Simulation summary

We ran DFT-PBE on Tl5RbCl5Br (Pmmm) (remark: doubtful) and found that its directionally averaged hole effective mass (harmonic mean) is 0.510 m0.
We ran DFT-PBEsol on ordered Ga0.25Al0.75S (I-42m) (at a pressure of 5 GPa) and found that its cell length a is 7.002 Å, its unit-cell parameter c is 5.710 Å, its crystal density is 3.309 g/cm^3, its average nearest-neighbor distance is 2.406 Å, its shortest S–X distance (X in the first shell) is 2.252 Å and its d_max from S to its first coordination shell is 2.275 Å.
We ran PBE+D4 on CuAlCl4 (P2/m) (uniaxial [100] strain of -1.2%) and found that its calculated band gap is 1.45 eV. Experiment gives unstrained CuAlCl4 (P-42c) an optical gap of 4.39 eV (powder, diffuse reflectance).
We ran DFT-PBE on NbRh3 (Pm-3m) and found that its incompressibility is 254 GPa.